{"compound": "face-centered cubic Mg(311) slab", "system": "5.4 Å thick film", "experiment": "Mg (P63/mmc): mean surface energy 0.79 J/m²", "method": "WC", "remark": "doubtful: it includes the strain energy of another functional's geometry", "surface energy σ [J/m²]": 0.8}
{"compound": "LiInBr2I2", "space_group": "No. 10", "system": "atomically thin sheet, layer count 2", "method": "HSE06@PBE", "computed direct band gap [eV]": 2.522}
{"compound": "InGa4PAs4", "space_group": "Cm", "method": "DFT (PBE)", "a [Å]": 13.54, "unit cell dimension b [Å]": 4.089, "lattice parameter c [Å]": 10.02, "conventional unit-cell parameter β [deg]": 119.4}
{"compound": "ZrTi7N4", "space_group": "No. 38", "method": "DFT (PBE)", "a [Å]": 6.144, "unit cell dimension b [Å]": 7.013, "lattice parameter c [Å]": 7.181, "density [g/cc]": 5.177, "avg. NN distance r_NN [Å]": 2.079, "shortest interatomic distance [Å]": 2.050}
{"compound": "Fe2Ni", "system": "film with its surfaces parallel to the (10-10) planes, ~10 Å thick ({211} of the parent cubic lattice), outermost Fe replaced by Mn", "method": "AM05", "total magnetic moment per atom [μ_B/atom]": 2.2}
{"compound": "ZrSnSe4", "system": "neutral Se vacancy (V_{Se}) (next to 2 Sn and 1 Zr) in a sheet, 36-atom supercell, elemental reference states", "method": "DFT (PBE)", "remark": "doubtful", "defect formation enthalpy ΔH_f [eV]": 0.5}
{"compound": "SnSi3C4", "space_group": "No. 156", "system": "+1.5% biaxial strain in the (0001) plane, indexed on the ordered cell", "method": "PBE0", "computed largest E_g near the Fermi energy [eV]": 2.854, "computed ε(lowest unoccupied) − ε(highest occupied) [eV]": 2.854}
{"compound": "Y2CuAu", "space_group": "No. 225", "method": "CHGNet 0.3.0 (machine-learned potential)", "cell volume per atom [Å3/atom]": 22}
{"compound": "CaMn2PAs", "space_group": "No. 156", "method": "MACE-MPA-0 (machine-learned potential)", "minimum optical phonon frequency ω_min at the Γ point (imaginary modes negative) [cm^-1]": 116.9}
{"compound": "InAlN2(010) slab", "space_group": "No. 26", "system": "5.8 Å thick film", "method": "HSE06@PBE", "ionisation energy [eV]": 6.1}
{"compound": "HfZrO4", "space_group": "P21/m", "system": "(010) surface, 5.4 Å film", "method": "DFT (LDA)", "remark": "doubtful: it includes the strain energy of another functional's geometry", "surface energy σ [J/m²]": 2.1}
{"compound": "MgZnSe2", "space_group": "No. 156", "system": "neutral Se vacancy (V_{Se}) (next to 3 Mg and 1 Zn), cell size N_atoms = 36", "method": "DFT (r2SCAN)", "computed largest E_g near the Fermi energy [eV]": 2.127, "computed ε(lowest unoccupied) − ε(highest occupied) [eV]": 2.127}
{"compound": "ScAl2N3", "space_group": "P3m1", "system": "neutral N-on-Al antisite (site 2 of 2), 24-atom cell", "method": "HSEsol", "computed largest E_g near the Fermi energy [eV]": 1.061, "computed ε(lowest unoccupied) − ε(highest occupied) [eV]": 1.061}
{"compound": "ilmenite TiFeO3", "system": "neutral Fe self-interstitial (Fe_{i}), 40-atom supercell, elemental reference states", "method": "DFT (r2SCAN)", "remark": "doubtful: it includes the strain energy of another functional's geometry", "defect formation enthalpy ΔH_f [eV]": 3.0}
{"compound": "Fe5CoNi2", "space_group": "Cmm2", "system": "(010) surface, 5.8 Å film", "method": "DFT (PBEsol)", "avg. NN distance r_NN [Å]": 2.395, "distance between the top and bottom atomic planes of the slab [Å]": 3.924, "shortest interatomic distance [Å]": 2.344}
{"compound": "Ni3Au2Cd3", "space_group": "No. 47", "method": "DFT (LDA)", "DOS near E_F (about ±0.4 eV) [states/eV per atom]": 0.610}
{"compound": "aurostibite (AuSb2)", "system": "Pb on the Sb site (Pb_{Sb}), 1 out of 16", "method": "DFT (PBEsol)", "ΔE_sub [eV]": 0.2}
{"compound": "CdSnSb2", "space_group": "P3m1", "system": "(11-20) surface, 9.2 Å film", "method": "DFT (PBEsol)", "avg. NN distance r_NN [Å]": 2.769, "distance between the top and bottom atomic planes of the slab [Å]": 8.003, "shortest interatomic distance [Å]": 2.714}
{"compound": "ScS", "space_group": "No. 71", "experiment": "ScS (Fm-3m): volume 17.23 Å³/atom (diffraction)", "method": "DFT (PBEsol)", "cell volume per atom [Å3/atom]": 17}
{"compound": "YCl3", "space_group": "No. 12", "system": "atomically thin sheet, 1-layer-thick film", "method": "rSCAN", "harmonic mean of the directional hole effective masses [m₀]": 2.925}
{"compound": "PtNiGe2", "space_group": "Pmc21", "system": "(010) surface, 11.9 Å film", "method": "PW91", "DOS near E_F (about ±0.2 eV) [states/eV per atom]": 0.502}
{"compound": "C54 TiSi2", "space_group": "No. 70", "method": "DFT (LDA)", "DOS near E_F (about ±0.2 eV) [states/eV per atom]": 0.366}
{"compound": "fcc Li", "experiment": "Li (Im-3m): shear modulus 4 GPa (298 K, Hill average of elastic constants measured by nanoindentation); Li (bcc, Im-3m): Young's modulus 11.5 GPa", "method": "DFT (PBE)", "DOS near E_F (about ±0.4 eV) [states/eV per atom]": 0.497, "G_VRH [GPa]": 5.79, "Young's modulus (Voigt–Reuss–Hill average) [GPa]": 15.27, "elastic stiffness coefficient c11 [GPa]": 16.31, "elastic stiffness coefficient c12 [GPa]": 12.78, "elastic stiffness coefficient c44 [GPa]": 12.10}
{"compound": "Bi3SbTe6", "space_group": "No. 6", "system": "atomically thin sheet, 1-layer-thick film", "method": "HSE06@PBE", "ionisation energy [eV]": 5.5}
{"compound": "Ga2PSb", "space_group": "R-3m", "method": "DFT (PBE)", "DOS near E_F (about ±0.2 eV) [states/eV per atom]": 0.444, "average v_F [10⁵ m/s]": 9.122}
{"compound": "Ca2OsH6(111) slab", "space_group": "No. 225", "system": "16.5 Å thick film", "method": "DFT (r2SCAN)", "electron affinity (EA) [eV]": 0.8}
{"compound": "Ca4PAsI2(010) slab", "space_group": "No. 12", "system": "6.5 Å thick film", "method": "PET-MAD-S 1.6 (machine-learned potential)", "surface energy σ [J/m²]": 0.8}
{"compound": "rock-salt TiN", "space_group": "Fm-3m", "system": "(001) surface, 14.9 Å film", "method": "WC", "remark": "doubtful: it includes the strain energy of another functional's geometry", "surface energy σ [J/m²]": 1.6}
{"compound": "tetrataenite (NiFe)", "system": "(110) slab, 7.0 Å thick film", "method": "DFT (PBEsol)", "remark": "doubtful", "spin polarization ratio near the Fermi energy [%]": -64.92}
{"compound": "CdZnNCl", "space_group": "No. 160", "method": "MACE-MPA-0 (machine-learned potential)", "cell volume per atom [Å3/atom]": 19}
{"compound": "InGaAl2SbAs3", "space_group": "No. 6", "system": "Te on the Sb site (Te_{Sb}), 1 out of 4", "method": "RPBE", "computed ε(lowest unoccupied) − ε(highest occupied) [eV]": 0.000}
{"compound": "InGaP2(110) slab", "space_group": "No. 31", "system": "10.7 Å thick film", "method": "PET-OMAD-S (machine-learned potential)", "surface energy σ [J/m²]": 1.0}